| crystal | space group | system | functional | result | lab value |
|---|---|---|---|---|---|
| tetragonal intermetallic FePt3 | P4/mmm | -1.6% uniaxial strain along [001] | GGA-PBEsol | volume per atom 14.2 Å^3/atom | unstrained FePt3 (Pm-3m): volume = 14.42 Å³/atom (diffraction) |
| monoclinic WMoO6 (tungsten molybdenum oxide) | C2/m | - | GGA-PBE | calculated bandgap 0.29 eV | - |
| hexagonal CdZnSe2 (cadmium zinc selenide) | P6_3mc | +1.5% biaxial strain in the (0001) plane | GGA-PBEsol | out-of-plane strain ε_⊥ for the (0001) orientation -1.103 % | - |
| marcasite-type nickel diantimonide | - | -2.4% biaxial strain in the (001) plane | GGA-PBE | longest center-to-vertex distance in the Ni coordination polyhedron 2.585 Å; out-of-plane strain ε_⊥ for the (001) orientation 2.102 % | - |